Simulation summary

- Y₄S₂TeSeH₄ (#12): PET-OMAD-S (machine-learned potential) (remark: without LO-TO splitting) highest zone-center phonon frequency 1252 cm-1
- TiNi₂In intermetallic (#225): r2SCAN meta-GGA formation energy -0.4 eV/atom; vs lab value: formation enthalpy = -114 kJ/mol (298 K, direct reaction calorimetry)
- YHI2 (P63/mmc): HSE12s calculated smallest direct gap 3.921 eV
- Ag2CuSbS4 (I-4): PET-OMAD-S (machine-learned potential) elastic constant C44 20.23 GPa, Poisson's ratio (Hill average) 0.392, longitudinal speed of sound in a polycrystal 4.074 km/s, transverse speed of sound in a polycrystal 1.720 km/s, elastic Debye temperature 207.7 K
- CsYIn2Br6 (R3), on the lattice of CsLaIn2Br6: HISS calculated band gap 4.4 eV
- Zr3TaN (Pm-3m): DFT (PBEsol) Drude plasma energy (mean over directions) 4.738 eV, resistivity times mean free path, ρλ (mean over directions) 11.15 10⁻¹⁶ Ω m², Poisson's ratio (Hill average) 0.281, longitudinal speed of sound in a polycrystal 5.652 km/s, transverse speed of sound in a polycrystal 3.119 km/s, elastic Debye temperature 397.6 K
- CuSnBi intermetallic (#216), at p = 3 GPa: HSE06 hybrid DFT (remark: without LO-TO splitting) highest zone-center phonon frequency 120 cm-1
- lutetium oxide (LuO₂) (#2): mTASK density of states within about 0.2 eV of the Fermi level 0.463 states/eV per atom
- rubidium gold copper selenide (Rb₂AuCuSe₂) (#12): r2SCAN meta-GGA (remark: without LO-TO splitting) highest zone-center phonon frequency 309 cm-1
- Mg₄AuCu intermetallic (#97): r2SCAN meta-GGA phonon-limited resistivity at 300 K 6 μΩ cm
- Nb₂V₃Al intermetallic (#166): HSE06 hybrid DFT volume 15 Å³/atom
- ordered MoSi₀.₅Ge₀.₅ (#65), fixed Ti₂SiGe cell: WC density of states within about 0.2 eV of the Fermi level 0.955 states/eV per atom, mean Fermi velocity 4.309 10⁵ m/s
- yttrium scandium aluminum sulfide (Y₂ScAlS₆) (#146): r2SCAN+D3(BJ) lowest optical phonon at the zone centre (negative if imaginary) 102.7 cm⁻¹, mean electronic relative permittivity 6.492, long-wavelength refractive index (mean over directions) 2.548, birefringence (extraordinary less ordinary index) -0.009
- NiPt₃Al₈ intermetallic (#221): DFT (PBEsol) (remark: doubtful) density of states within about 0.4 eV of the Fermi level 0.359 states/eV per atom
- V2Pt (Fmmm): DFT (PBEsol) bulk modulus 244 GPa
- MgZnSi₂As₄ (#82): DFT (PBEsol) elastic Debye temperature 338.3 K